Computed values

crystal, space group, case, theory, remark, result, experimental value
TaW3S2Se6, Pm, "neutral Se antisite on the W site (Se_W) (site 2 of 3), 24-atom supercell, elemental reference states", HSE06, doubtful: it includes the strain energy of another functional's geometry, defect formation energy 4.18 eV, -
Ta2RuCo5, Cmmm, -, PBEsol+SOC, -, density of states N(E) averaged over approximately E_F ± 0.4 eV 1.139 states/eV per atom, -
CaZn4Si3, P4/mmm, "neutral Zn-on-Si antisite (5-fold site), 32-atom cell", r2SCAN+D3(BJ)-ATM, -, density of states N(E) averaged over approximately E_F ± 0.4 eV 0.204 states/eV per atom, -
Ti5Te8, C2/m, -, r2SCAN, -, density of states N(E) averaged over approximately E_F ± 0.4 eV 0.762 states/eV per atom, -
Ba3Au2Zn2P4, P-3m1, -, PBEsol, -, density of states N(E) averaged over approximately E_F ± 0.4 eV 0.202 states/eV per atom, -
EuAu2Ge2, I4/mmm, "(100) surface plane, 8.8 Å thick film", PET-OMat-S (machine-learned potential), -, specific surface energy 0.70 J m-2, -
W5Mo3, Pmm2, -, r2SCAN, -, a 3.157 angstrom; unit-cell parameter b 4.475 angstrom; lattice constant c 8.947 angstrom, -
ZrMoN, P4/nmm, "(101) surface, 11.8 Å film", PBEsol, -, specific surface energy 3.32 J m-2, -
Ag2CdGeTe3S, P1, -, HSE06, -, energy relative to the composition-weighted average of Ag2CdGeTe4 and Ag2CdGeS4 in their I-4 forms 18.03 meV/atom, -
SrPt3P, C2/m, "substitutional Pd on the Pt site (Pd_Pt) (12-fold site), site fraction 1/18", WC, doubtful: it includes the strain energy of another functional's geometry, energy of substitution -0.03 eV, -
CoGa2Al6, P31m, "neutral Al antisite on the Ga site (Al_Ga), cell size N_atoms = 54", vdW-DF2, -, density of states N(E) averaged over approximately E_F ± 0.4 eV 0.390 states/eV per atom, -
Ir3Co5, I4/mmm, "neutral Ir antisite on the Co site (Ir_Co) (next to 6 Co and 6 Ir), cell size N_atoms = 32", r2SCAN, -, density of states N(E) averaged over approximately E_F ± 0.4 eV 1.060 states/eV per atom; spin polarization near the Fermi level -39.28 %; total spin magnetic moment of the cell 46.09 μB; largest local spin magnetic moment μ_spin 2.100 μB, -
HfMnIr2, Fm-3m, "(110) surface plane, 6.7 Å thick film", PBEsol+SOC, doubtful: it includes the strain energy of another functional's geometry, specific surface energy 2.24 J m-2, -
Sc2GaSn3, I41/amd, "(001) surface, 22.6 Å film", r2SCAN, -, theoretical E_g 0.00 eV, -
A15 Nb3Te, -, -, HSE06, -, density of states N(E) averaged over approximately E_F ± 0.4 eV 0.414 states/eV per atom, -
La6In2N, -, "(111) film, about 12 Å thick (on the ordered crystal's own axes), with Fe for the outermost In", PBEsol, doubtful, total magnetic moment per atom 0.15 μB/atom, -
Fe5CoAl6, Cmmm, -, MS-PBEl, -, density of states N(E) averaged over approximately E_F ± 0.4 eV 0.622 states/eV per atom; spin polarization near the Fermi level -15.90 %; largest local spin magnetic moment μ_spin 1.175 μB, -
BiSeBr, -, sheet, mBEEF, -, theoretical largest energy gap near the Fermi level 1.924 eV; theoretical energy gap between occupied and unoccupied states 1.924 eV, -
Y2Pt2Sn, P4/mbm, "(100) surface plane, 11.4 Å thick film", r2SCAN, -, E_vac − E_F 3.12 eV, -
Zr2IrZn, P21/m, -, WC, -, density of states N(E) averaged over approximately E_F ± 0.2 eV 0.522 states/eV per atom, -
BaZnOS, Pca2_1, -, PBEsol, -, V/N 20.5 A^3/atom, "BaZnOS (Cmcm): volume 19.47 Å³/atom (240 K, diffraction)"
Rb4ICl7, Amm2, -, r2SCAN-L, doubtful: it includes the strain energy of another functional's geometry, energy relative to the composition-weighted average of RbCl2 and RbI2 in their I4/mmm forms 41.17 meV/atom, -
TiGeO4, Cmmm, "substitutional Al on the Ge site (Al_Ge), site fraction 1/4", r2SCAN, -, a 6.385 angstrom; unit-cell parameter b 6.397 angstrom; lattice constant c 2.898 angstrom; average distance from the dopant site to its 6 nearest neighbors 1.913 angstrom; volumetric strain based on volume per atom -0.218 %, -
Ba2CN2BrI, Cm, "neutral N antisite on the Br site (N_Br), cell size N_atoms = 28", HSE06, -, theoretical largest energy gap near the Fermi level 2.886 eV; theoretical energy gap between occupied and unoccupied states 2.886 eV; total spin magnetic moment of the cell 2 μB, -
Rh2Al3, P-3m1, "(10-10) surface plane, 10.8 Å thick film", rev-vdW-DF2, -, theoretical E_g 0.00 eV, -
Ag6AsPO6, R3, -, WC, -, effective mass of electrons 0.98 m_0, -
MoVS3Se, Pm, "2D slab, layer count 2", HSE06+D3(BJ), -, theoretical E_g 0.00 eV, -
Al5P2Sb3, I-4m2, "(100) surface plane, 8.3 Å thick film", mBEEF, -, conduction band minimum below the vacuum level 4.23 eV, -
LuNi4Cd, F-43m, -, MGGAC, -, density of states N(E) averaged over approximately E_F ± 0.4 eV 0.739 states/eV per atom, -
Y3PSb2, I4/mmm, "(100) surface plane, 10.5 Å thick film", PBEsol, -, specific surface energy 1.20 J m-2, -
Ru5Rh, -, "film, in (100) orientation,, ~12 Å slab cut parallel to the {10-11} planes of the hexagonal parent structure", HSE06, -, density of states N(E) averaged over approximately E_F ± 0.2 eV 0.777 states/eV per atom, -
HfTiV2N4, R3m, "(11-20) surface plane, 4.5 Å thick film", MGGAC, -, density of states N(E) averaged over approximately E_F ± 0.2 eV 0.567 states/eV per atom, -